First-principles data

LiMnSb2 (P4/nmm) by PET-OMat-S (machine-learned potential) => formation energy per atom -0.06 eV/atom
tetragonal TiTaMo₂ (P4/mmm) by PET-OMat-S (machine-learned potential) => average volume per atom 16.4 Å3/atom
orthorhombic Fe₂CoNi (Pmm2) by DFT (LDA) => electronic DOS in a window of about ±0.2 eV centered on the Fermi energy 1.103 states/eV per atom, average vF 2.219 10⁵ m/s, spin polarization ratio near the Fermi energy -54.10 %, highest spin moment of any atom 2.492 μB
hexagonal HfCrN₂ (P-6m2) by PET-OMat-S (machine-learned potential) => lowest zone-center optical phonon frequency (negative if imaginary) 185.9 1/cm
2H-AlN, +0.8% biaxial strain parallel to (11-20) by PET-OMat-S (machine-learned potential) (remark: without LO-TO splitting) => top zone-centre optical mode 699 1/cm [measured: AlN (F-43m): highest zone-centre phonon 646 cm⁻¹ (film, infrared spectroscopic ellipsometry)]
trigonal Na₂PdC₂ (P-3m1) by MACE-MPA-0 (machine-learned potential) => average volume per atom 18.6 Å3/atom
hexagonal EuAg₅ (P6/mmm), ε_biax = +1% in the (0001) plane, all other strains zero by PET-OMat-S (machine-learned potential) => elastic strain energy 1.726 meV atom⁻¹, mean in-plane stress σ∥ (positive = tensile) 1.228 GPa
orthorhombic PbS (Cmcm) by rev-vdW-DF2 => formation energy per atom -0.63 eV/atom [measured: PbS (Fm-3m): formation enthalpy -100.4 kJ/mol, or -0.5203 eV/atom (298 K)]
AlB3N4 (Pmm2) by PET-OMat-S (machine-learned potential) (remark: doubtful: it includes the strain energy of another functional's geometry) => formation energy per atom -0.88 eV/atom
Hf2ZrSiO8 (Cmmm), on the lattice of Hf2ZrTiO8 by DFT (r2SCAN) => hole conductivity effective mass (directional harmonic mean) 2.376 mₑ
tetragonal InBAs₂ (P-4m2), +3% biaxial strain parallel to (001) by DFT (r2SCAN) => electronic DOS in a window of about ±0.2 eV centered on the Fermi energy 0.016 states/eV per atom, elastic strain energy 14.96 meV atom⁻¹, mean in-plane stress σ∥ (positive = tensile) 3.781 GPa
monoclinic ordered In₀.₂Ga₀.₆Al₀.₂P₀.₂As₀.₈ (Cm) by MACE-MPA-0 (machine-learned potential) => formation energy per atom -0.36 eV/atom
trigonal Pb₅C₄Ge (P3m1), external pressure of 3 GPa by DFT (r2SCAN) => lattice parameter a 3.806 Å, unit-cell edge length c 16.18 Å, D_calc 9.463 g/cm^3, nearest-neighbor distance averaged over all atoms 2.321 Å, d_min(C–first shell) 2.254 Å, longest C–neighbour distance in the first coordination sphere 2.322 Å
rhombohedral ordered Sr₂AsCl₀.₂Br₀.₈ (R-3m) by DFT-PBE => calculated band gap 1.26 eV
tetragonal ordered Li₃SCl₀.₅I₀.₅ (P4/mmm) by PBE+D3(BJ) => lowest zone-center optical phonon frequency (negative if imaginary) -117.8 1/cm
orthorhombic ScFeRh (Imma), +1.5% biaxial strain parallel to (001) by DFT-PBE => net magnetization 0.72 μB per atom
tetragonal CoAgAl₂ (P4/mmm), uniaxial strain ∥ [001]: -1% by DFT-PBEsol => lowest zone-center optical phonon frequency (negative if imaginary) 93.78 1/cm
rhombohedral AlBiFe₂O₆ (R3) by RPBE => formation energy per atom -1.46 eV/atom
cubic YPdBi (F-43m), lattice parameters set to YNiBi values by DFT-PBE => calculated smallest direct gap 0.853 eV [measured: unstrained YPdBi (F-43m): band gap 0.1 eV (4.6 K, scanning tunnelling spectroscopy)]
InTe, sheet by WC => valence band maximum below the vacuum level 5.39 eV
monoclinic ordered Mg₀.₂₅Cd₀.₂₅Zn₀.₅S (Cm) by DFT-PBEsol => average volume per atom 21.4 Å3/atom
K4SnTe4 (P-43m) by DFT-PBEsol => lowest zone-center optical phonon frequency (negative if imaginary) 20.76 1/cm, birefringence n∥ − n⊥ relative to the optic axis 0.000
cubic Fe₄C (P-43m), lattice parameters set to Fe₄N values by DFT-PBE => net magnetization 1.67 μB per atom
PbAs2O6 (P-31m) by DFT-PBE => average volume per atom 13.3 Å3/atom
rhombohedral RbPt₂S₃ (R-3m) by MACE-MPA-0 (machine-learned potential) => average volume per atom 25.3 Å3/atom
tetragonal VNbC₂ (P4/mmm) by DFT-PBE => elastic Debye temperature θD 831.5 K
monoclinic Ba₂LaNbO₆ (C2/m) by PET-MAD-S 1.6 (machine-learned potential) => average volume per atom 16.2 Å3/atom [measured: volume 16.10 Å³/atom (diffraction)]
rhombohedral ordered In₀.₅Ga₀.₅S (R3m), +1% biaxial strain parallel to (0001) by r2SCAN+D4 => me* 0.18 mₑ
tetragonal Hf₃SnO₈ (P-4m2), external pressure of 4 GPa by DFT-PBE => me* 0.45 mₑ
B2 ScAl (Pm-3m) by DFT (LDA) => compression modulus 87 GPa
cubic CsPbBr₃, uniaxial strain ∥ [110]: -1.5% by GW (G0W0@PBE) => calculated band gap 2.31 eV
monoclinic ordered AlP₀.₅As₀.₅ (Cm) by DFT-PBEsol (remark: without LO-TO splitting) => top zone-centre optical mode 428 1/cm